Simulation summary

Formula	Symmetry	lab value	Method	Result
FeRhSi	P4/nmm	-	DFT (r2SCAN)	Fe 3d partial density of states at the Fermi level per eV per Fe atom 0.41; Rh 4d partial density of states at the Fermi level per eV per Rh atom 0.23; Si 3p partial density of states at the Fermi level per eV per Si atom 0.096
La2Pd4ZnSi3	P-4m2	-	DFT (r2SCAN)	imaginary dielectric function ε2 (interband only) at 0.5 eV 92; imaginary dielectric function ε2 (interband only) at 0.75 eV 48; imaginary dielectric function ε2 (interband only) at 1 eV 25; imaginary dielectric function ε2 (interband only) at 1.25 eV 17; imaginary dielectric function ε2 (interband only) at 1.5 eV 16; imaginary dielectric function ε2 (interband only) at 2 eV 13
Sn2AuSeS3	R-3m, No. 166	-	r2SCAN+rVV10 shifted to the HSE06 gap	index of refraction at 589 nm for light polarized perpendicular to the c-axis 3.90; refractive index n in the crystallographic c direction at λ = 589 nm 3.07
CuTi2S4	R-3m	-	DFT (r2SCAN)	magnetisation μ0M 0.090 T; spin polarization ratio at the Fermi level 86 %
MgSi2	R-3m, No. 166	-	DFT (r2SCAN)	average partial charge on magnesium by Bader partitioning 1.60 e; average partial charge on silicon by Bader partitioning -0.80 e
V4Cu9O18Cl2	P-1, No. 2	-	r2SCAN+U	magnetic moment 0.09 μ_B/atom
CeCd	P4/mmm	-	DFT (r2SCAN)	mean Bader atomic volume of cerium 26.1 Å³; mean Bader atomic volume of cadmium 32.5 Å³
PtYLiGe2	I-4m2, No. 119	-	DFT (r2SCAN)	4p-projected electron count per Ge site in the occupied bands 3.1; germanium 4p band centre (filled states only, Fermi level at zero) -3.06 eV
Pt4La2Ge3P	P-4m2, No. 115	-	DFT (r2SCAN)	density of states at the Fermi level 0.57 per eV per atom
HfCa4N4	P-1, No. 2	-	DFT (r2SCAN)	electric field gradient Vzz at Hf -19.2 ×10²¹ V/m²; Hf quadrupolar asymmetry parameter ηQ 0.16; magnitude of the Hf quadrupole coupling constant 1568 MHz; highest pure quadrupole resonance frequency of hafnium 335 MHz
PtIrSr2N	P4/mmm, No. 123	-	DFT (r2SCAN)	density of states at the Fermi energy including spin-orbit interaction 0.20 per eV per atom
V3CrZn2O8	R-3, No. 148	-	r2SCAN+U	density-of-states mass of conduction electrons 11 m₀; effective conduction band density of states (300 K) 8.8e+20 per cm³; energy offset of the next same-spin conduction band 0.01 eV; energy offset to the CBM of the other spin channel 0.76 eV; hole effective mass mh* 5.8 m₀; mh* (DOS) 9.5 m₀
CaPt4Ga2Al	R-3m	-	DFT (r2SCAN)	energy width ΔE of the hyperbolic window 0.00 eV; absorptive part ε2 of the interband dielectric function averaged from 800 to 2500 nm 34
IrAc2LiO6	R-3, No. 148	-	r2SCAN shifted to the HSE06 gap	index of refraction at 589 nm for light polarized perpendicular to the c-axis 0.17; refractive index n in the crystallographic c direction at λ = 589 nm 0.07
SrBa2SbN	P4/mmm, No. 123	-	r2SCAN+rVV10	volume-normalized absorption cross section of a small nanosphere in water (400–700 nm) 8.9 μm²/μm³; volume-normalized absorption cross section of a small nanosphere in water (700–1350 nm) 2.2 μm²/μm³
Na6(PO4)2·H2O	C2/c, No. 15	volume 11.35 Å³/atom (diffraction)	DFT (r2SCAN)	V/N 11.1 Å^3/atom
Cu3Pd2Sr	P6/mmm, No. 191	-	DFT (r2SCAN)	volume-normalized absorption cross section of a small nanosphere in water (400–700 nm) 22 μm²/μm³; volume-normalized absorption cross section of a small nanosphere in water (700–1350 nm) 7.0 μm²/μm³
Pd14PtIn	Amm2	-	DFT (r2SCAN)	average partial charge on palladium by Bader partitioning -0.04 e; average partial charge on platinum by Bader partitioning -0.38 e; average partial charge on indium by Bader partitioning 0.94 e
FeCu2SbO6	P1, No. 1	-	r2SCAN+U	3d-projected electron count per Cu site in the occupied bands 9.2; mean energy of the filled copper 3d states measured from the valence band edge -3.46 eV; 3d-projected electron count per Fe site in the occupied bands 5.6; mean energy of the filled iron 3d states measured from the valence band edge -6.19 eV; 5s-projected electron count per Sb site in the occupied bands 0.7; mean energy of the filled antimony 5s states measured from the valence band edge -8.60 eV
CoZrHf2	Cmcm, No. 63	-	DFT (r2SCAN)	ρλ along the worst axis 33.5 ×10⁻¹⁶ Ω m²
ordered LaIn0.8Ga0.2	P4/mmm, No. 123	-	DFT (r2SCAN)	volume-normalized absorption cross section of a small nanosphere in water (400–700 nm) 18 μm²/μm³; volume-normalized absorption cross section of a small nanosphere in water (700–1350 nm) 4.0 μm²/μm³
Ni2Fe3SbP6O24	R3, No. 146	-	hybrid DFT (HSE06)	calculated direct band gap 4.13 eV; calculated SOC-corrected band gap 4.12 eV
antiperovskite TlCa3N	-	-	DFT (r2SCAN)	real permittivity ε′ at 633 nm 1.8; imaginary part of the relative permittivity at 633 nm 5.3
ordered Pt2Sn0.5Ge0.5	C2/c, No. 15	-	DFT (r2SCAN)	V/N 17.6 Å^3/atom